First-principles data

Task: estimate the MS2 result for η-Sn4Au [Ccce, no. 68].
Answer: lattice constant a 6.593 Å, lattice constant b 11.811 Å and lattice constant c 6.575 Å
In the lab, Sn4Au (Ccce) shows a = 6.547, b = 11.757, c = 6.496 Å (X-ray diffraction, on the paper's own axes).